Calculated properties

As1 Na1 S2 [P2_1/c]
functional: DD-r²SCANH with spin-orbit coupling
bandgap difference (lowest direct − fundamental, DD-r2SCANH): 0.06 eV

H3 Na3 O2 [C2]
functional: r²SCAN
remark: without LO-TO splitting
maximum zone-center phonon frequency (no LO-TO splitting): 3673 cm-1

LuNbCo2Ge4 [Immm]
functional: r²SCAN
formation energy: -0.41 eV per atom

Br2 Cd2 Cl3 Li1 [P3m1]
functional: r²SCAN+D4
lowest optical phonon frequency at Γ: 18 cm-1
highest phonon frequency at Γ with the non-analytical term correction: 447 cm-1
lowest principal static relative permittivity: 7.44

F3 Li1 Ni1 [Imm2]
functional: r²SCAN+U
site magnetic moment (max.): 1.74 μ_B
magnetic polarization J: 0.00 T
energy gain of the FM state over the most stable alternative spin configuration: -14 meV per magnetic atom

Br1 P1 S1 [Pbcm]
functional: rev-vdW-DF2
magnetic moment: 0.00 μB per atom

Fe2 Ir1 Mn1 Si2 [P-3m1]
functional: PBE
formation energy: -0.44 eV per atom

Br2 Li1 [I4/mmm]
functional: DD-r²SCANH with spin-orbit coupling
bandgap difference (lowest direct − fundamental, DD-r2SCANH): 0.00 eV

zinc indium telluride [I-4]
functional: r²SCAN with spin-orbit coupling
fraction of the CBM spin texture along a single axis (r2SCAN): 50 %
r²SCAN-calculated overall uniaxial share of spin polarisation at the conduction band edge: 50 %
valley splitting at the valence band maximum (r2SCAN): 0.000 meV

O5 Pr2 S2 Ti2 [I4/mmm]
functional: r²SCAN
theoretical density: 4.95 g/cm3
formation energy ΔEcp relative to the most competing phases: -16 meV/atom

Ir1 La1 Si3 [I4mm]
functional: r²SCAN
cell volume per atom: 18.1 Å^3/atom
measured: volume = 18.04 Å³/atom (diffraction)

ordered PdHg0.5Zn0.5 [I4/mmm]
functional: PBE
theoretical density: 12.17 g/cm3
formation energy ΔEcp relative to the most competing phases: 45 meV/atom
E_coh: 2.50 eV per atom
density of states at the Fermi level: 0.23 per eV per atom

Dy1 N2 W1 [C2/m]
functional: r²SCAN
formation energy: -1.29 eV per atom

beta-potassium bismuth sulfide
functional: HSE06
magnetic moment: 0.00 μB per atom

bromine monochloride [Cmcm]
functional: r²SCAN+rVV10
cell volume per atom: 28.1 Å^3/atom

Cs1 Sc1 Se2 [R-3m]
functional: HSE06
calculated bandgap energy: 2.16 eV